## In₃Ga₃N₄As₂ (#156), neutral vacant In site (site 2 of 3), 36-atom simulation cell, with respect to the elemental phases
PBEsol results
E_f: 0.6 eV

## BaMg₂Sb₂ (#139), neutral vacant Ba site, 45-atom simulation cell, with respect to the elemental phases
r2SCAN+D4 results
remark: doubtful: it includes the strain energy of another functional's geometry
E_f: 4.0 eV

## Au₃In₄Bi₃ (#156), (112̄0) surface plane, 6.7-Å-thick slab
HSE12 results
electron work function: 4.3 eV

## Na₂Li₂SnO₄ (#2)
r2SCAN results
cell length a: 3.188 Å
b-axis length: 5.686 Å
unit-cell parameter c: 6.328 Å
mass per unit volume: 3.806 g/cm^3
⟨d_NN⟩: 2.036 Å
mean nearest-neighbour (NN) distance of tin for a coordination number of 6: 2.112 Å

## TaV2N (C2/m), (001) surface, 5.6 Å film
LDA results
DOS within ~0.2 eV of E_F: 1.219 states/eV per atom
spin polarization near E_F: -10.24 %
highest spin moment of any atom: 0.656 μB

## Pt7Ag5 (P2/m), (100) surface, 5.9 Å film
HSE06 results
DOS within ~0.2 eV of E_F: 0.385 states/eV per atom

## dicopper tin trisulfide (#8)
PBEsol results
remark: doubtful: it relaxed to a cell whose proportions differ from the given one's by over 8%
atomic volume: 20 Å3/atom
expt.: Cu2SnS3 (Cc): volume 20.06 Å³/atom (293 K, diffraction)

## KRuPb2O6 (P21/c), (010) surface, 12.5 Å film
r2SCAN results
remark: doubtful
surface energy per unit area: 0.3 J/m2

## ZrCuGa (#187), (112̄0) surface plane, 8.3-Å-thick slab
LDA results
remark: doubtful: it includes the strain energy of another functional's geometry
surface energy per unit area: 2.4 J/m2

## Ag₂SnTiS₄ (#31), (110) surface plane, 10.5-Å-thick slab
r2SCAN results
surface energy per unit area: 0.1 J/m2

## Sc₅Ru₄In (#123), (101) surface plane, 9.4-Å-thick slab
HSE06 results
remark: doubtful: it includes the strain energy of another functional's geometry
surface energy per unit area: 2.1 J/m2

## Mn₄GeS₈ (#216), (001) surface plane, 13.9-Å-thick slab
r2SCAN results
surface energy per unit area: 0.2 J/m2

## MgNiN (#123), (110) surface plane, 11.0-Å-thick slab
HSE06 results
computed E_g: 0.0 eV

## MgTi₂Mo (#123), (110) surface plane, 11.4-Å-thick slab
PBEsol results
electron work function: 4.3 eV

## LaScPd2 (P4/mmm), neutral Pd-on-Sc antisite, 32-atom cell, from the pure elements
optB88-vdW results
remark: doubtful: it includes the strain energy of another functional's geometry
E_f: 0.9 eV

## TiRu₅Si₄ (#123), As at the Si position (site 2 of 2), 1 out of 16
r2SCAN results
substitution energy E_sub: 1.6 eV